{"formula": "orthorhombic Ba2BiTaO6", "sg": "#38", "case": "on the lattice of Pb2BiTaO6", "xc": "HSE06@PBE", "calculated minimum direct band gap [eV]": 1.925, "lab value": "Ba2BiTaO6 (R-3): band gap 3.2 eV (film, 40 nm, optical absorption)"}
{"formula": "Mg3ZnTe4", "sg": "Cmmm", "case": "-1.5% uniaxial strain along [001]", "xc": "HSE06@PBE", "calculated minimum direct band gap [eV]": 0.815}
{"formula": "rhombohedral GaSc3O6", "sg": "#146", "xc": "PBE0", "calculated minimum direct band gap [eV]": 7.093}
{"formula": "tetragonal YInN2", "sg": "#129", "xc": "HSE06@PBE", "calculated minimum direct band gap [eV]": 1.861}
{"formula": "orthorhombic TiSi3O8", "sg": "#65", "case": "-2.4% biaxial strain in the (100) plane, other dimensions held", "xc": "r2SCANh", "calculated minimum direct band gap [eV]": 3.411}
{"formula": "orthorhombic Sn2Si3Ge5", "sg": "#44", "case": "+1.5% uniaxial strain along [010]", "xc": "r²SCAN", "calculated minimum direct band gap [eV]": 0.532}
{"formula": "tetragonal lanthanum niobate", "sg": "#115", "xc": "HSE06", "calculated minimum direct band gap [eV]": 3.454, "lab value": "LaNbO4 (monoclinic fergusonite, C2/c): band gap 4.35 eV (powder, UV-vis diffuse reflectance)"}
{"formula": "orthorhombic HfZr2TiO8", "sg": "#35", "case": "-1.5% biaxial strain in the (001) plane", "xc": "HSE06", "calculated minimum direct band gap [eV]": 4.335}
{"formula": "rhombohedral magnesium iodide", "sg": "#166", "xc": "vdW-DF", "calculated minimum direct band gap [eV]": 3.819}
{"formula": "trigonal HfZrS4", "sg": "#164", "case": "-2.4% uniaxial strain along [1-100], other dimensions held", "xc": "HSE06@PBE", "calculated minimum direct band gap [eV]": 2.522}
{"formula": "MoW2Se6", "case": "sheet", "xc": "PBEsol", "calculated minimum direct band gap [eV]": 1.577}
{"formula": "CSi5N8", "sg": "I-4", "xc": "PBE0@PBE", "calculated minimum direct band gap [eV]": 4.716}
{"formula": "rhombohedral LaBiAl2O6", "sg": "#155", "case": "+2% biaxial strain in the (0001) plane, other dimensions held", "xc": "HSE06@PBE", "calculated minimum direct band gap [eV]": 3.834}
{"formula": "CaSnF2I2", "case": "sheet", "xc": "LDA", "calculated minimum direct band gap [eV]": 2.412}
{"formula": "cubic mercury(II) fluoride", "sg": "#225", "case": "at 2.5 GPa", "xc": "GW (G₀W₀@PBE)", "calculated minimum direct band gap [eV]": 2.609}
{"formula": "monoclinic hafnium titanate", "sg": "#11", "xc": "PBE0", "calculated minimum direct band gap [eV]": 6.032}